Computed values

r²SCAN predicts that KCuFeF6 [Cc] has a volume of 15 Å3/atom.

r²SCAN gives K4Ta6O17 [Cmmm] a volume of 13 Å3/atom.

r²SCAN+rVV10 predicts that thallium bismuth selenide [R3m] has a volume of 30 Å3/atom.

r²SCAN gives RbGe3NbO9 [P-6c2] a volume of 16 Å3/atom. In experiments on it, the volume is 15.52 Å³/atom (diffraction).

r²SCAN gives LaThS$_2$ [R$\bar{3}$m] a volume of 24 Å3/atom.

r²SCAN predicts that CaIr$_2$In$_9$ [P6/mmm] has a volume of 24 Å3/atom.

r²SCAN+rVV10 predicts that KClF2 [I4/mcm] has a volume of 18 Å3/atom.

GGA-PBE gives B2 MgAg a volume of 19 Å3/atom. Experimentally, MgAg (Pm-3m) has a volume of 17.64 Å³/atom (diffraction).

GGA-PBE predicts that Sr2Bi3 [Pnna] has a volume of 36 Å3/atom. Measurements on it find a volume of 35.03 Å³/atom (diffraction).

r²SCAN+U predicts that MnGeO$_4$ [Cmmm] has a volume of 9 Å3/atom.

HSE predicts that ordered AlAs$_{0.5}$P$_{0.5}$ [I$\bar{4}$2d] has a volume of 22 Å3/atom.

r²SCAN+rVV10 gives Ba$_2$AuAs [R$\bar{3}$m] (no spin) a volume of 37 Å3/atom.

r²SCAN gives Fe$_3$AlO$_6$ [Pna2$_1$] a volume of 10 Å3/atom.

r²SCAN predicts that Pb$_2$CrTiO$_6$ [I4mm] has a volume of 13 Å3/atom.

HSEsol predicts that Sr$_2$SiSe$_4$ [P2$_1$] has a volume of 27 Å3/atom.

r²SCAN+U predicts that K2Co(SeO3)2 [C2/m] has a volume of 17 Å3/atom.

r²SCAN predicts that BaSrSn$_4$As$_4$ [P$\bar{6}$m2] (no spin) has a volume of 29 Å3/atom.

r²SCAN predicts that Li$_4$PtSn$_3$ [R$\bar{3}$m] has a volume of 18 Å3/atom.

r²SCAN+rVV10 predicts that Ge$_3$O$_4$F$_4$ [P2/m] has a volume of 10 Å3/atom.

r²SCAN+D4 predicts that Th2SbON [I-4m2] has a volume of 21 Å3/atom.

r²SCAN gives LuOs2B3 [Cmcm] a volume of 11 Å3/atom.

r²SCAN gives ScPtAu [I4mm] a volume of 18 Å3/atom.

r²SCAN predicts that Os$_2$MnSb [Fm$\bar{3}$m] has a volume of 15 Å3/atom.

r²SCAN predicts that In$_2$ZrBr$_6$ [P4/mnc] has a volume of 33 Å3/atom.

r²SCAN+rVV10 predicts that LiPrZnSb$_2$ [P2$_1$/m] has a volume of 26 Å3/atom.

r²SCAN+rVV10 predicts that RbAgZrTe$_3$ [P2$_1$/m] has a volume of 32 Å3/atom.

r²SCAN+U gives LuMnF6 [C2/c] a volume of 20 Å3/atom.

HSE predicts that Ba$_2$PbTiO$_6$ [Fm$\bar{3}$m] has a volume of 14 Å3/atom.

r²SCAN+rVV10 predicts that HfAs2Te3 [Cmc21] has a volume of 28 Å3/atom.

r²SCAN+U gives Cs$_2$FeTiO$_4$ [I$\bar{4}$] a volume of 19 Å3/atom.

r²SCAN+rVV10 gives MgCrSiO$_4$ [Imma] a volume of 10 Å3/atom.

r²SCAN predicts that TiRhP [F$\bar{4}$3m] has a volume of 16 Å3/atom.